Within band alignment in DD-RSH-CAM (as a correction to r2SCAN), a (010)-oriented surface of BaSrHf2O6 (Imm2, No. 44) (against: Si) is found to have a barrier for electrons from silicon by DD-RSH-CAM of 4.67 eV, a barrier for holes from silicon by DD-RSH-CAM of 0.99 eV and a limiting barrier from silicon by DD-RSH-CAM of 0.99 eV.
NaTl2CuCl5 (C2/c, No. 15) was studied in r²SCAN, where its magnetization M equals 0.11 Bohr magnetons per atom.
K2NiF4-type Sr2CrO4 was studied in r2SCAN+U, where its theoretical minimum direct band gap equals 0.67 eV. Measurements on Sr2CrO4 (I4/mmm) find a band gap of 0.3 eV (film, in-plane optical conductivity).
FeOsO4 (P2/c) was studied in r²SCAN, where its theoretical VBM–CBM gap equals 0.00 eV.
Ra2GdBiO6 (P4/mmm, No. 123) was studied in r²SCAN, where its E_f equals -2.48 eV per atom.
Within r²SCAN, matlockite-type BaIF is found to have a volumetric mass density of 5.34 g/cm³, a formation energy ΔE_cp relative to the most competing phases of -65 meV atom⁻¹ and an atomisation energy per atom of 4.59 eV per atom. When BaIF (P4/nmm) is measured, the density is 5.45 g/cm³ (Eu-doped).
YbBeSi (P63/mmc) was studied in PBE, where its E_f equals -0.44 eV per atom.
Within r²SCAN, KH3F4 (R-3c) is found to have a V/N of 11.5 Å3/atom. Experiment gives it a volume of 11.86 Å³/atom (diffraction).
BOF (Pca2_1, No. 29) was studied in r2SCAN+D4, where its E_f equals -2.77 eV per atom. Experimentally, B3O3F3 (phase not stated) has a formation enthalpy of -2454 kJ/mol, or -2.826 eV/atom (298.15 K, solution calorimetry).
BaFeO3 (R3m) was studied in r2SCAN+U, where its volumetric mass density equals 6.08 g/cm³ and its formation energy ΔE_cp relative to the most competing phases equals -49 meV atom⁻¹. In experiments on BaFeO3 (perovskite type), the density is 6.303 g/cm³ (X-ray cell volume).
Within DD-r2SCANH with spin-orbit coupling, Sr2SnO4 (P4_2/ncm, No. 138) is found to have a theoretical VBM–CBM gap of 5.95 eV. Experiment gives Sr2SnO4 (Cmce) an optical gap of 4.6 eV (roughly, at an unstated temperature, by optical absorption).
Mn2CoH7 (R-3m, No. 166) was studied in r²SCAN, where its volumetric mass density equals 3.48 g/cm³, its formation energy ΔE_cp relative to the most competing phases equals 8 meV atom⁻¹ and its atomisation energy per atom equals 2.82 eV per atom.